Within r2SCAN, averaged at 300 K, PdZr₂S₄ (Cm) is found to have a mean hole mass of 0.79 mₑ.
TiPN₃ (Cmc2₁) was studied in r²SCAN, where its energy of formation equals -0.92 eV per atom.
Within r²SCAN, Ba3Nb10O20 (P2/m) is found to have a width of the hyperbolic range of photon energy of 0.00 eV, a chroma C* of 12, a lightness L* of 61, a redness a* of 1, a yellowness b* of 12 and a least plasma energy over polarisations of 1.03 eV.
Within DD-r2SCANH with spin-orbit coupling, Cs₂AgRhF₆ (Fm3̄m) is found to have a calculated band gap of 5.57 eV.
α-PbO was studied in r2SCAN+rVV10, at 0 K, by one route, where its spontaneous polarisation equals 0.0 μC/cm².
Within PBEsol, from the optical spectrum, Ag₉Cu₈Ga₂₁O₃₆ (P3̄m1) (wavelength: 950, thickness: 10) is found to have a plasma energy of the free electrons of 2.63 eV.
Within HSE06, Li₅AgAs₂ (R3̄m) is found to have an energy of formation of -0.64 eV per atom.
TiP-type ZrAs (P63/mmc) was studied in r²SCAN, where its volume equals 20.5 Å³ per atom. Experiment gives it a volume of 20.16 Å³/atom (diffraction).
Within r²SCAN, CaPdAs (P6̄m2) is found to have a width of the clear window above the lowest plasmon of 0.00 eV, a width of the hyperbolic range of photon energy of 0.46 eV, a chroma C* of 8, a lightness L* of 66, a redness a* of 0.00 and a yellowness b* of -8.
LaCdI₅ (C2/m) was studied in HSE06+D3, where its energy of formation equals -1.28 eV per atom.
Within DD-r2SCANH with spin-orbit coupling, NaAsS2 (P21/c) is found to have a calculated band gap of 2.48 eV. As measured, it has a band gap of 2.23 eV.
TiReTc₂ (P4/mmm) was studied in PBE, where its energy of formation equals -0.25 eV per atom.
HoTiO₃ (Pnma) was studied in r²SCAN (remark: 4f moments left out), where its largest atomic moment equals 0.65 μB, its magnetisation equals 0.21 T and its lead of parallel spins over the best other order equals 10 meV per magnetic atom. As measured, it has an ordered moment of 8.1 μB (for Ho, neutron diffraction).
Ru2VSi (Fm-3m) was studied in r²SCAN (remark: the magnetic order is undecided), where its net moment equals 0.00 μB per atom.
ScCoSi₂ (Cmcm) was studied in r2SCAN+rVV10, from the Fermi surface, where its mean plasma frequency equals 4.70 eV.
Within PBEsol, Th2RuN2 (I4/mmm) is found to have a net moment of 0.00 μB per atom.
Sc(SCN)Cl2 (P-1) was studied in r2SCAN+D4, where its lowest optical vibration equals 60 cm⁻¹, its highest vibration at Γ, with the longitudinal shift equals 2180 cm⁻¹, its total width of the hyperbolic ranges equals 232 cm⁻¹ and its lowest polar vibration equals 124 cm⁻¹.
LuZnAsO (P4/nmm) (temperature: 300) was studied in Boltzmann equation in PET-OMat (on a structure that the potential relaxed and DFT didn't), where its mean lattice thermal conductivity at 300 K by the Boltzmann equation in a learned potential equals 2.80 W/(m K), its lattice thermal conductivity in its best direction at 300 K by the Boltzmann equation in a learned potential equals 3.70 W/(m K), its lattice thermal conductivity in its worst direction at 300 K by the Boltzmann equation in a learned potential equals 1.10 W/(m K), its ratio of the best direction's lattice thermal conductivity to the worst's at 300 K by the Boltzmann equation in a learned potential equals 3.24, its mean lattice thermal conductivity with one isotope of each element at 300 K by the Boltzmann equation in a learned potential equals 2.80 W/(m K) and its mean width of the phonons, as a share of their frequency, at 300 K by the Boltzmann equation in a learned potential equals 4.3 %.
Within r²SCAN, Sr₃In₂P₄ (Pnnm) is found to have a density of 4.20 g/cm³, an energy above competing phases of -14 meV/atom and a cohesive energy of 3.66 eV/atom. In experiments on it, the density is 4.28 g/cm³ (orthorhombic, X-ray density).
ZrGaAl₂ (I4/mmm) was studied in PBEsol, where its volume equals 17.2 Å³ per atom.
AgCaBr₃ (R3̄c) (temperature: 300) was studied in PET-OMAD, anharmonic (SCPH), at 300 K (on a structure that the potential relaxed and DFT didn't), where its volume at 300 K by SCPH in a learned potential equals 30.20 Å³ per atom.
Within r2SCAN, of the electrons alone, at long wavelengths, KBiO₂ (C2/c) is found to have a refractive index of 1.990 and a birefringence of 0.311.
Within HSE06, PbBeGeO4 (I-4) is found to have an electronic permittivity of 3.71, a lowest optical vibration at Γ of 48 cm⁻¹, a highest vibration at Γ, with the longitudinal shift of 900 cm⁻¹ and a mean frequency of the polar vibrations of 51 cm⁻¹.
Within HSE06, OsAsP (P2/m) is found to have a calculated least direct gap of 1.59 eV.
Within r²SCAN, PdAgH₂ (R3̄m) (spin-paired calculation) is found to have a density of 8.87 g/cm³, a cohesive energy of 2.89 eV/atom and a states at Fermi level of 0.131 per eV per atom.
Within r²SCAN, In(SH)S (Pmn2₁) is found to have a volume of 19.8 Å³ per atom.
Within r²SCAN, ThO₂ (Fm3̄m) is found to have a mean electron mass of 2.04 electron masses.
Hf₃Rh₄ (R3̄) was studied in r²SCAN, where its net moment equals 0.00 μB per atom.
CsPt₃Pb₃ (R3̄m) was studied in r²SCAN, where its density equals 10.95 g/cm³, its energy above competing phases equals 256 meV/atom, its cohesive energy equals 3.81 eV/atom and its states at Fermi level equals 0.76 per eV per atom.
InPS₄ (Pc) was studied in r2SCAN+rVV10, where its lowest optical vibration at Γ equals 59 cm⁻¹, its highest vibration at Γ, with the longitudinal shift equals 586 cm⁻¹ and its mean frequency of the polar vibrations equals 117 cm⁻¹.
MgTeO₄ (P2/c) was studied in the Bethe-Salpeter equation (on r2SCAN's bands), where its binding energy of the lowest singlet exciton by the Bethe-Salpeter equation equals 0.544 eV and its height of the lowest singlet exciton above the lowest triplet equals 283.4 meV.
Within r2SCAN, for the best-conducting or the mean polarisation, Zr₅Pb₃Sb (P6₃/mcm) (remark: above a zero of ε1 at 0.65 eV that is too damped to count) is found to have an energy of the lowest plasmon for the best-conducting or the mean polarisation of 15.96 eV.